Calculated properties

## V2Au4Al2C [P-3m1]
r²SCAN results
calculated band gap: 0.0 eV

## Sr3PO4N [No. 9]
r²SCAN results
calculated band gap: 4.6 eV

## Na3GaF6 [No. 146]
r²SCAN results
calculated band gap: 7.1 eV

## YAuS2 [P63/mmc]
HSE06 results
calculated band gap: 2.6 eV

## LiTiBi [No. 129]
HSE06 results
calculated band gap: 0.0 eV

## Ba4RhPt3 [No. 164]
r²SCAN results
calculated band gap: 0.0 eV

## CdZnSeS [R3m]
DD-RSH-CAM with spin-orbit coupling results
calculated band gap: 2.7 eV
measured: Cd0.5Zn0.5S0.5Se0.5 (wurtzite, P63mc): band gap = 2.43 eV (film, 300 K, optical transmission)

## Pt6Tl4P [P-6m2]
r²SCAN results
calculated band gap: 0.0 eV

## SnS2 [No. 227]
r2SCAN+rVV10 results
calculated band gap: 1.5 eV
measured: SnS2 (P-3m1): band gap = 2.34 eV (indirect absorption edge at 5-300 K)

## CsCl-type MgPd [Pm-3m]
PBE results
calculated band gap: 0.0 eV

## HfSnO4 [Pmn21]
HSE06 results
calculated band gap: 4.2 eV

## Sc6Pt8F3 [Pm-3m]
r2SCAN+rVV10 results
calculated band gap: 0.0 eV

## CsSi3P3 [No. 10]
r2SCAN+rVV10 results
calculated band gap: 1.4 eV

## SrCa2Si2O7 [No. 139]
HSE06 results
calculated band gap: 6.1 eV

## Tl8Sm7InSe16 [C2/m]
HSE06 results
remark: 4f levels left out
calculated band gap: 0.7 eV

## PbTiO3 [R3m]
r²SCAN results
calculated band gap: 2.6 eV